Computed values

cubic CoRuY₂ in Fm3̄m, (110) face, film thickness 11.8 Å by DFT (r2SCAN) => density of states within about 0.2 eV of the Fermi level 0.637 states/eV per atom, spin polarisation near the Fermi level -25.85 %, largest spin moment on one atom 1.701 μB
tetragonal HfMnRhTi in P4mm, (110) face, film thickness 4.4 Å by r2SCAN+rVV10 (remark: doubtful) => density of states within about 0.2 eV of the Fermi level 0.959 states/eV per atom, spin polarisation near the Fermi level -40.18 %, largest spin moment on one atom 3.230 μB
monoclinic As₂Cr in C2/m, (100) face, film thickness 15.3 Å by PBEsol+DMFT => largest lasting moment of a d shell in the paramagnet 1.814 μB, largest instantaneous moment of a d shell 2.601 μB
rhombohedral CCsO₃ in R3̄c, neutral point defect Vac_Cs, 40-atom supercell, elemental reference states by DFT (r2SCAN) (remark: doubtful: the cells may be in different spin or electronic states, so their differences needn't come from the stated change) => formation energy 2.68 eV
tetragonal F₆Fr₂KNi in I4/mmm, neutral point defect Niᵢ, 30-atom host supercell by DFT-PBEsol (remark: doubtful: the moment doesn't fit the electron count, so bands are partly filled on this k-mesh) => net spin moment of the cell 6.382 μB, largest spin moment on one atom 1.696 μB
MgZrO3 in R-3, (11-20) surface, 5.3 Å film by DFT (r2SCAN) => surface energy 1.21 J/m2
orthorhombic CdCu₂Se₂SnTe₂ in Fmm2, point defect Cl_Te, site fraction 1/8 by rev-vdW-DF2 (remark: doubtful: it includes the strain energy of another functional's geometry) => substitution energy -0.88 eV
orthorhombic Mo₂NbW₃ in Imma, (110) face, film thickness 4.0 Å by HISS => work function 4.18 eV
monoclinic AsO₇Sr₃V₂ in Cm, pair arrangement: intermediate by vdW-DF-cx (remark: doubtful: it includes the strain energy of another functional's geometry) => interaction energy of the pair (negative for attraction) -0.147 eV
rhombohedral Ba₆Ni₅O₁₅ in R32 by DFT (r2SCAN) => lattice constant a 9.930 Å, lattice constant c 12.74 Å [lab value: a = 9.889, c = 12.867 Å (single crystal, single-crystal X-ray diffraction)]
AgAl5 in P4/mmm, Ga substituting for Al (site 1 of 3), 1 in 20 by DFT (LDA) (remark: doubtful: it includes the strain energy of another functional's geometry) => substitution energy 0.11 eV
IrRh2Co4 in C2/m by DFT-PBEsol => magnetic moment 1.02 μB/atom